Simulation summary

According to DFT (r2SCAN), HfZrNi2Ge2 [P-4m2] has a bulk modulus of 153 GPa.
According to DFT (r2SCAN), the (001) face of Si39C41 [I-4m2] (remark: may be polar) has a surface energy of 3.88 J/m².
At the DFT (r2SCAN) level, hafnium tin oxide (HfSnO3) [R-3] shows a density of 6.36 g/cm³, an energy above competing phases of 119 meV/atom and a cohesive energy of 6.35 eV/atom.
At the DFT (r2SCAN) level, the (001) face of sodium aluminum silicide (NaAlSi) [P4/nmm] shows a surface energy of 0.27 J/m².
According to r2SCAN+rVV10, calcium nickel phosphide (Ca3NiP2) [Pnma] has a density of 3.15 g/cm³, an energy above competing phases of 29 meV/atom, a cohesive energy of 4.19 eV/atom and a states at Fermi level of 0.13 per eV per atom.
According to the study of a defect (r2SCAN, against HSE06's band edges, with one trapped carrier's self-interaction removed), interstitial Na in BeB2O4 [R-3] has a defect's formation energy in mid-gap, under the growth that favours it of 2.41 eV and a mid-gap cost of interstitial Na from its element of 0.96 eV.
According to DFT (PBEsol), a neutral Ge vacancy in Ti2Ge2N [P63/mmc] (Ge-rich) has a formation energy of 0.86 eV.
According to G0W0 with spin-orbit coupling, Ge2SeS [R3m] has a calculated band gap of 0.58 eV. In experiments on Ge2SeS (alloy, Pnma), the band gap is 1.38 eV (polarised absorption and photoreflectance).
According to hybrid DFT (HSE06), CdNi2O4 [I41/amd] has an energy above competing phases of 62 meV/atom.
At the hybrid DFT (HSE06) level, AuC12F23 [P1] shows a calculated least direct gap of 3.86 eV and a calculated band gap with spin-orbit coupling of 3.84 eV.
At the DFT (r2SCAN) level, intermetallic La3Pd15Bi2 [P63/mmc] shows a magnetic moment of 0.00 μB per atom.
According to DFT (r2SCAN), the (001) surface of Sc2FeRu2Al [Cmcm] has a work function of 3.50 eV.
At the HSEsol level, barium tin oxide (Ba4SnO6) [R-3c] shows a magnetic moment of 0.00 μB per atom.
At the DFT (r2SCAN) level, Zr19C16As4 [R-3m] shows a volume of 14.2 Å³ per atom.
According to r2SCAN+U, gadolinium copper iron oxide (Gd7Cu16FeO32) [P2] has a volume of 10.9 Å³ per atom.
According to DFT (r2SCAN), Hf2O3S [P21/c] has a shear modulus of 90 GPa and a Young's modulus of 226 GPa.
At the DFT (r2SCAN) level, niobium tungsten oxide (NbWO4) [P-1] shows a formation energy of -2.41 eV per atom.
According to hybrid DFT (HSE06), CsZnAsO4 [P21/c] has a calculated band gap of 5.12 eV.
According to DFT (r2SCAN), Ag48In15P [P-6m2] has a density of 9.85 g/cm³, an energy above competing phases of 24 meV/atom, a cohesive energy of 2.80 eV/atom and a states at Fermi level of 0.29 per eV per atom.
At the an optimally tuned hybrid with spin-orbit coupling level, WB6O12 [R-3] shows a calculated band gap of 6.45 eV.
According to DFT (r2SCAN), platinum hafnium oxide (PtHfO4) [Cmmm] has a magnetic moment of 0.00 μB per atom.
At the DFT (r2SCAN) level, a neutral Pb vacancy in KPb2BiSe2S2 [R-3m] shows a change of the net moment by a vacancy of 0.00 μB.
According to r2SCAN+rVV10, Nb5S6F6 [C2/c] has a calculated band gap of 0.00 eV.
According to hybrid DFT (HSE06), Ba2BeS2F2 [Ibam] has a calculated band gap of 4.53 eV.